First-principles data

monoclinic Pt2GeCO2(010) surface in Pc, no. 7, 10.8 Å thick film by HSE06@PBE => calculated direct gap E_g,dir 1.116 eV
tetragonal SiO2(110) surface in I-4, no. 82, 18.8 Å thick film by HSE06@PBE => calculated direct gap E_g,dir 5.706 eV; vs lab value: bulk SiO2 (P42/mnm): optical gap 8.75 eV (single crystal, 290 K, optical absorption threshold)
trigonal GaInSSe in P3m1, no. 156, two-dimensional crystal, 2-layer stack by HSE06@PBE => calculated direct gap E_g,dir 1.893 eV
CdI2-type MgI2, two-dimensional crystal, 2-layer stack by PBE+D3(BJ) => calculated direct gap E_g,dir 3.969 eV
zinc-blende GaN(110) surface in F-43m, no. 216, 9.6 Å thick film by HSE06@PBE => calculated direct gap E_g,dir 2.632 eV; vs lab value: bulk GaN (zincblende, F-43m): band gap 3.3 eV (0 K)
In2Hf2O7 in C2/m, (010) surface, 9.0 Å film by HSE06@PBE => calculated direct gap E_g,dir 4.519 eV
trigonal Cd3SSeTe(11-20) surface in P3m1, no. 156, 4.3 Å thick film by HSE => calculated direct gap E_g,dir 2.891 eV
orthorhombic AlGa2As3 in Cmc2_1, no. 36 by HSE06@PBE => calculated direct gap E_g,dir 1.649 eV
tetragonal CdK2SiSe4 in I-4, no. 82 by LDA => calculated direct gap E_g,dir 1.775 eV
monoclinic Zn2Ba3As4(010) surface in C2/m, no. 12, 9.0 Å thick film by HSE => calculated direct gap E_g,dir 0.753 eV
orthorhombic AlGa2P3(100) surface in Imm2, no. 44, 3.9 Å thick film by HSE06@PBE => calculated direct gap E_g,dir 2.959 eV
monoclinic GeSSe in P2/m, no. 10, two-dimensional crystal, 3-layer stack by r²SCAN (remark: doubtful: the gap is so narrow that the bands may be crossed or inverted) => calculated direct gap E_g,dir 0.360 eV